Calculated properties

crystal & symmetry & system & functional & V/N [Å^3/atom] & experimental value \\
\hline
CoPt4Ni8 & C2/m & - & DFT-PBEsol & 12.0 & - \\
PbO (lead(II) oxide) & P6$_3$mc & - & rev-vdW-DF2 & 19.7 & PbO (P4/nmm): volume = 19.83 Å³/atom (295 K, diffraction) \\
NbMoS$_4$ (niobium molybdenum sulfide) & P2/m & - & DFT (LDA) & 17.4 & - \\
VCuTe$_2$ (vanadium copper telluride) & P2$_1$/m & - & DFT (r2SCAN) & 23.0 & - \\
AuSi & P63/mmc & - & DFT-PBEsol & 17.6 & - \\
NbNi intermetallic & Pmma & +1.2% axial strain in the [001] direction & DFT (r2SCAN) & 14.1 & - \\
MgHgSi2P4 & I-4 & - & DFT-PBEsol & 20.8 & - \\
ordered Zr$_{0.5}$Ti$_{1.5}$B & P-1 & (100) in-plane biaxial strain of +1.5% & DFT-PBEsol & 13.9 & - \\
Na$_2$MgZrSeS$_3$ & C2/m & ordering with C2/m symmetry, 44% of pairs unlike & hybrid DFT (HSE06) & 20.8 & - \\
wurtzite indium antimonide & P6$_3$mc & - & PET-OMat-S+D3(BJ) (machine-learned potential) & 35.1 & InSb (F-43m): volume = 33.98 Å³/atom (diffraction) \\
Ti$_5$WCo$_4$ intermetallic & P4/mmm & - & DFT (r2SCAN) & 13.5 & - \\
Al5As4Sb & I-4 & +1.5% uniaxial strain along [001] & DFT-PBEsol & 24.2 & - \\
NaLa$_2$TaO$_6$ (sodium lanthanum tantalum oxide) & P2$_1$/c & (100) in-plane biaxial strain of +1.6% & DFT (r2SCAN) & 14.2 & - \\
CSe$_2$ (carbon diselenide) & P4$_2$/mnm & at 6 GPa & HSE06+D3 & 21.7 & - \\
ordered Hf$_{0.5}$Ti$_{0.5}$NbSi$_4$ & P2 & - & DFT (r2SCAN) & 14.8 & - \\
Cr$_4$Ge$_2$CN & P-3m1 & in the ferromagnetic phase & DFT-PBEsol & 10.8 & - \\
CrB-type zirconium monosilicide & - & -1% axial strain in the [001] direction & HISS & 17.3 & unstrained ZrSi (Cmcm): volume = 17.49 Å³/atom (diffraction) \\
InGa2BSb4 & R3m & at 1 GPa & DFT-PBEsol & 26.7 & - \\
CsLiHg4Bi2 & P3m1 & - & MACE-MPA-0 (machine-learned potential) & 33.9 & - \\
C$_4$H$_6$N$_6$O$_3$ & C2/c & (001) in-plane biaxial strain of -1.2% & r²SCAN+D3(BJ) & 9.3 & unstrained C4H6N6O3 (C2/c): volume = 9.76 Å³/atom (100 K, diffraction) \\
CoPtAs & F-43m & - & MS-B86bl & 15.0 & - \\
Au$_2$SnSb (gold tin antimonide) & P4/mmm & +1.6% axial strain in the [110] direction & DFT (r2SCAN) & 23.4 & - \\
brownmillerite Sr$_2$In$_2$O$_5$ & - & -1% axial strain in the [010] direction & DFT (r2SCAN) & 15.6 & unstrained Sr2In2O5 (Ima2): volume = 15.46 Å³/atom (diffraction) \\
YZn$_2$Al intermetallic & Cmcm & - & DFT-PBEsol & 18.1 & - \\
ZrTiCo2 & Fm-3m & - & N12 & 14.2 & - \\
Ga$_3$AlBN$_5$ & R3m & - & PET-OMAD-S (machine-learned potential) & 10.1 & - \\
TaRu4Ge3 & I4/mmm & - & DFT-PBEsol & 14.0 & - \\
Mg$_3$Al$_2$SiO$_8$ & Cm & - & DFT-PBEsol & 10.0 & - \\
C$_6$Br$_2$N$_4$S$_2$ & P2$_1$/c & at 6 GPa & rVV10 & 13.3 & - \\
cubic Pb2ScTaO6 & Fm-3m & - & SevenNet-0 (machine-learned potential) & 13.8 & - \\
Hf$_4$C$_2$AsSe & P-6m2 & (0001) in-plane biaxial strain of -1.5% & DFT-PBEsol & 15.2 & - \\
CsMg$_3$ZnNAs$_2$ & Pmm2 & - & DFT-PBEsol & 21.7 & - \\